First-principles data

compound & symmetry & system & method & result & lab value \\
\hline
monoclinic Cu$_{2}$ZnO$_{2}$ & P2$_{1}$, No. 4 & - & r2SCAN & formation energy -0.90 eV per atom & - \\
Cs12C2Te5 & P-62m & - & diffusion Monte Carlo on cohesion (with LDA's fixed nodes, against r²SCAN) & correction by diffusion Monte Carlo to the cohesive energy 0.11 eV per atom & - \\
monoclinic ZrSbAs & P2/m, No. 10 & - & r2SCAN & formation energy -0.82 eV per atom & - \\
ordered Rb0.25K0.5Li0.25Ge0.5Si0.5 & Pnma, orthorhombic & - & HSE06 & theoretical band gap 1.86 eV & - \\
tetragonal AgMg$_{2}$InTe$_{4}$ & I$\bar{4}$, No. 82 & - & HSE06 & theoretical band gap 1.90 eV & - \\
tetragonal Li$_{3}$Be$_{2}$As$_{2}$Cl & I4/mmm, No. 139 & - & r2SCAN & magnetic moment 0.00 μB per atom & - \\
Ca2HfOS3 & Pnnm & no spin & r2SCAN & formation energy -2.40 eV per atom & - \\
triclinic Pd$_{2}$Sn$_{2}$S$_{15}$ & P1, No. 1 & - & the RPA on formation and cohesion (on r²SCAN's orbitals) & cohesive energy by the RPA 3.10 eV per atom & - \\
monoclinic SbO$_{2}$ & Cm, No. 8 & treated as non-magnetic & r2SCAN & volume 16.5 Å³ per atom & SbO2 (Pna21): volume 12.90 Å³/atom (diffraction) \\
monoclinic FePdSnGeS$_{4}$ & Pc, No. 7 & - & r²SCAN+rVV10 & volume 17.8 Å³ per atom & - \\
monoclinic CsAlSe$_{2}$ & C2/c, No. 15 & - & diffusion Monte Carlo on cohesion (with LDA's fixed nodes) & cohesive energy by diffusion Monte Carlo 3.79 eV per atom & - \\
cubic Co$_{6}$IrPd & Fm$\bar{3}$m, No. 225 & - & r2SCAN & shear modulus 92 GPa; Young's modulus 242 GPa & - \\
monoclinic K$_{3}$BSe$_{3}$ & P2$_{1}$/m, No. 11 & - & r²SCAN+rVV10 & density 2.98 g/cm³; energy above competing phases 14 meV/atom; cohesive energy 3.52 eV/atom & - \\
monoclinic Sn$_{2}$NbSiS$_{6}$ & P2$_{1}$, No. 4 & - & r²SCAN+rVV10 & formation energy -0.77 eV per atom & - \\
triclinic MnAl$_{3}$Ge & P$\bar{1}$, No. 2 & - & r2SCAN & density 4.55 g/cm³; energy above competing phases 135 meV/atom; cohesive energy 3.62 eV/atom; states at Fermi level 0.38 per eV per atom & - \\
orthorhombic MnPdSi & Pnma, No. 62 & - & r2SCAN & largest atomic moment 3.54 μB; magnetisation 0.90 T; size of the spin polarisation at Fermi level 14 %; lead of parallel spins over the best other order 30 meV per magnetic atom & - \\